Crystal  Symmetry  Theory  Remark  Result  lab value
TbFe8Al4  I4/mmm  r2SCAN meta-GGA  4f moments left out  largest atomic magnetic moment 2.83 μB; saturation magnetisation μ_0M_s 1.21 T; modulus of the electron spin polarization P(EF) 29 %; energy change from FM to the most stable non-FM ordering 81 meV per magnetic atom  -
Co₄GaGe₃  R3  r2SCAN meta-GGA  -  largest atomic magnetic moment 0.89 μB; saturation magnetisation μ_0M_s 0.36 T; modulus of the electron spin polarization P(EF) 100 %; energy change from FM to the most stable non-FM ordering 16 meV per magnetic atom  -
Sc₃CoRu₂  Cmmm  r2SCAN meta-GGA  -  largest atomic magnetic moment 1.21 μB; saturation magnetisation μ_0M_s 0.00 T; modulus of the electron spin polarization P(EF) 0.00 %; energy change from FM to the most stable non-FM ordering -79 meV per magnetic atom  -
Ca₇CrTa₃₂O₈₈  C2  r2SCAN meta-GGA  the magnetic order is undecided  largest atomic magnetic moment 3.12 μB; saturation magnetisation μ_0M_s 0.03 T  -
Pb₁₅Zr₁₆TaO₄₈  P1  r2SCAN meta-GGA  -  largest atomic magnetic moment 0.79 μB; saturation magnetisation μ_0M_s 0.00 T; energy change from FM to the most stable non-FM ordering -1 meV per magnetic atom  -
neodymium chromate(V)  I4₁/amd  r2SCAN meta-GGA  4f moments left out  largest atomic magnetic moment 0.72 μB; saturation magnetisation μ_0M_s 0.00 T; energy change from FM to the most stable non-FM ordering -16 meV per magnetic atom  ordered moment 0.66 μB (for Cr, 2 K, powder neutron diffraction)
YbMnO3  Pnma  r²SCAN+U  the magnetic order is undecided  largest atomic magnetic moment 3.30 μB; saturation magnetisation μ_0M_s 0.64 T; modulus of the electron spin polarization P(EF) 100 %; energy change from FM to the most stable non-FM ordering -10 meV per magnetic atom  YbMnO3 (hexagonal manganite, P63cm): ordered moment 3.32 μB (single crystal, for Mn, 30 K, single-crystal neutron diffraction)
RbCuF₅  P4/mmm  r2SCAN meta-GGA  -  largest atomic magnetic moment 0.37 μB; saturation magnetisation μ_0M_s 0.00 T; energy change from FM to the most stable non-FM ordering -37 meV per magnetic atom  -
TiWNi₆  P4/mmm  r2SCAN meta-GGA  -  largest atomic magnetic moment 0.47 μB; saturation magnetisation μ_0M_s 0.21 T; modulus of the electron spin polarization P(EF) 50 %  -
Ta₂Cr  P4₂/mnm  r²SCAN+rVV10  -  largest atomic magnetic moment 1.98 μB; saturation magnetisation μ_0M_s 0.05 T; modulus of the electron spin polarization P(EF) 8 %  -
SrLaNiTaO₆  Cm  r²SCAN+U  -  largest atomic magnetic moment 1.71 μB; saturation magnetisation μ_0M_s 0.04 T; energy change from FM to the most stable non-FM ordering -37 meV per magnetic atom  -
MgIrO4  P2/c  r2SCAN meta-GGA  -  largest atomic magnetic moment 0.87 μB; saturation magnetisation μ_0M_s 0.00 T; energy change from FM to the most stable non-FM ordering -135 meV per magnetic atom  -
In₃VO₆  R3̄  HSE06 hybrid DFT  -  largest atomic magnetic moment 1.57 μB; saturation magnetisation μ_0M_s 0.00 T; energy change from FM to the most stable non-FM ordering -1 meV per magnetic atom  -
Ba122  I4/mmm  r2SCAN meta-GGA  -  largest atomic magnetic moment 2.91 μB; saturation magnetisation μ_0M_s 0.00 T; modulus of the electron spin polarization P(EF) 0.00 %; energy change from FM to the most stable non-FM ordering -279 meV per magnetic atom  ordered moment 0.87 μB (for Fe)
KNa₂CrO₄  I4̄2m  r²SCAN+U  -  largest atomic magnetic moment 0.78 μB; saturation magnetisation μ_0M_s 0.00 T; energy change from FM to the most stable non-FM ordering -1 meV per magnetic atom  -
ZrTiMo  P4/nmm  r2SCAN meta-GGA  the magnetic order is undecided  largest atomic magnetic moment 0.28 μB; saturation magnetisation μ_0M_s 0.17 T; modulus of the electron spin polarization P(EF) 10 %; energy change from FM to the most stable non-FM ordering 0.0 meV per magnetic atom  -
LiTiIrAl  F-43m  r2SCAN meta-GGA  -  largest atomic magnetic moment 0.37 μB; saturation magnetisation μ_0M_s 0.13 T; modulus of the electron spin polarization P(EF) 1 %; energy change from FM to the most stable non-FM ordering 9 meV per magnetic atom  -
V6CoIr  Pm-3  r2SCAN meta-GGA  -  largest atomic magnetic moment 0.78 μB; saturation magnetisation μ_0M_s 0.00 T; modulus of the electron spin polarization P(EF) 0.00 %; energy change from FM to the most stable non-FM ordering -5 meV per magnetic atom  -
GdCOB  Cm  HSE06 hybrid DFT  -  largest atomic magnetic moment 6.85 μB; saturation magnetisation μ_0M_s 0.00 T; energy change from FM to the most stable non-FM ordering -1 meV per magnetic atom  -
Pb₁₆CrTi₁₅O₄₈  Fm3̄m  DFT (PBEsol)  -  largest atomic magnetic moment 1.51 μB; saturation magnetisation μ_0M_s 0.02 T; modulus of the electron spin polarization P(EF) 100 %; energy change from FM to the most stable non-FM ordering 4 meV per magnetic atom  -
NiGe(BO₃)₂  R3̄  r²SCAN+U+rVV10  the magnetic order is undecided  largest atomic magnetic moment 1.74 μB; saturation magnetisation μ_0M_s 0.27 T; energy change from FM to the most stable non-FM ordering 0.0 meV per magnetic atom  -
LaMnSi₂  Cmcm  r2SCAN meta-GGA  -  largest atomic magnetic moment 3.50 μB; saturation magnetisation μ_0M_s 0.00 T; modulus of the electron spin polarization P(EF) 0.00 %; energy change from FM to the most stable non-FM ordering -81 meV per magnetic atom  ordered moment 2.07 μB (for Mn, give or take 0.19, at 2 K, by neutron diffraction, on a powder), saturation moment per atom 0.45 μB (powder, 4.2 K, magnetisation extrapolated to infinite field)
Pb16Zr15MoO48  P1  r2SCAN meta-GGA  the magnetic order is undecided  largest atomic magnetic moment 0.99 μB; saturation magnetisation μ_0M_s 0.02 T; energy change from FM to the most stable non-FM ordering 0.0 meV per magnetic atom  -
Sr3MnRuO7  I4mm  r2SCAN meta-GGA  the magnetic order is undecided  largest atomic magnetic moment 2.68 μB; saturation magnetisation μ_0M_s 0.00 T; modulus of the electron spin polarization P(EF) 0.00 %; energy change from FM to the most stable non-FM ordering -12 meV per magnetic atom  -